Formula	Space group	Case	Theory	Result	experiment
LuOF (lutetium oxide fluoride)	R-3m	-	r²SCAN	shear modulus 72 GPa; Young's modulus 188 GPa	-
Ni3Ga2Si3 (11-20) surface	R-3m	no spin	r²SCAN	surface energy 1.29 J/m²	-
wurtzite indium monoarsenide	-	-	HSE06	calculated least direct gap 0.47 eV; calculated band gap with spin-orbit coupling 0.35 eV	InAs (wurtzite, P63mc): band gap = 0.44 eV (nanostructure, 300 K, polarized photocurrent spectroscopy)
Rh9As8 (111) surface	Fm-3m	-	r2SCAN+rVV10	surface energy 0.92 J/m²	-
Li2HgCl4	Fd-3m	-	r2SCAN+rVV10	density-of-states mass of the electrons 0.38 mₑ; density-of-states mass of the holes 7.77 mₑ; electrons' least distance to the next band, among the states near their edge 0.30 eV; electron mass in the lightest direction 0.39 mₑ; electron mass in the heaviest direction 0.39 mₑ; distance from the electrons' edge to the other spin's 0.00 eV	-
VW4Sb	P4/nmm	-	r²SCAN	bulk modulus 113 GPa	-
Sc2Re3Os	P63/mmc	-	r²SCAN	volume 16.9 Å³ per atom	-
Ti4Ge7TcF32	Pm	-	r2SCAN+U+rVV10	density 3.69 g/cm³; energy above competing phases 67 meV/atom	-